- La2NiSnO6 [P4/mmm], at 6 GPa: DFT (PBE) electronic density of states near the Fermi level (within about 0.2 eV) 0.149 states/eV per atom, spin polarization near the Fermi level 1.58 %, highest spin magnetic moment among all atomic sites 0.860 Bohr magnetons
- Cd3Br4Cl2 [P-1], -2.4% biaxial strain in the (100) plane: r²SCAN+D3(BJ) me* 0.31 m_0
- CuZr [Pm-3m]: DFT (PBEsol) D_calc 7.662 g/cc, ⟨dNN⟩ 2.793 Å, cell parameter a 3.225 Å, minimum Cu–neighbor distance d_min 2.793 Å; vs measured: a = 3.262 Å (experimental value quoted from Pearson's handbook); CuZr (amorphous, metallic glass): density = 7.33 g/cm³
- Mg2SnGeO6 [R3], +2% uniaxial strain along [11-20], other dimensions held: DFT (PBE) ΔE vs. the undeformed cell 3.862 meV atom⁻¹, σ_uniaxial (tensile > 0) 5.859 GPa
- GdCrBi3 [Pbcm]: PBE+U cell parameter a 13.12 Å, cell length b 6.506 Å, c-axis length 6.392 Å
- SnGe4Se5 [R3m]: PET-OMat-S (machine-learned potential) elastic stiffness coefficient c44 26.06 GPa, Poisson's ratio (Voigt–Reuss–Hill average) 0.248, polycrystalline longitudinal sound velocity 3.322 km/s, polycrystalline transverse sound velocity 1.922 km/s, ΘD (elastic) 217.9 K
- GdScO3 [Pnma], +1% biaxial strain in the (001) plane: DFT (PBE) highest spin magnetic moment among all atomic sites 6.777 Bohr magnetons, ΔE vs. the undeformed cell 2.016 meV atom⁻¹, ⟨σ∥⟩ (tension positive) 2.746 GPa
- MgHgSe2 [Pm]: DFT-LDA me* 0.07 m_0
- Sn3NbS5Se3 [P3m1]: r2SCAN meta-GGA electronic density of states near the Fermi level (within about 0.4 eV) 0.296 states/eV per atom
- TaNbO5 [I4mm]: DFT (PBE) cell parameter a 5.281 Å, c-axis length 9.636 Å, D_calc 4.373 g/cc, ⟨dNN⟩ 1.917 Å
- Ge7C [P3m1]: DFT (PBE) D_calc 5.152 g/cc, ⟨dNN⟩ 2.314 Å, cell parameter a 3.885 Å, c-axis length 12.83 Å, mean distance d_avg of the 4 nearest atoms from the C site 2.242 Å
- SbSBr [Pnma], +1.5% biaxial strain in the (001) plane: LDA (VWN) calculated E_gap 1.5 eV; vs measured: unstrained SbSBr (Pnma): band gap = 2.2 eV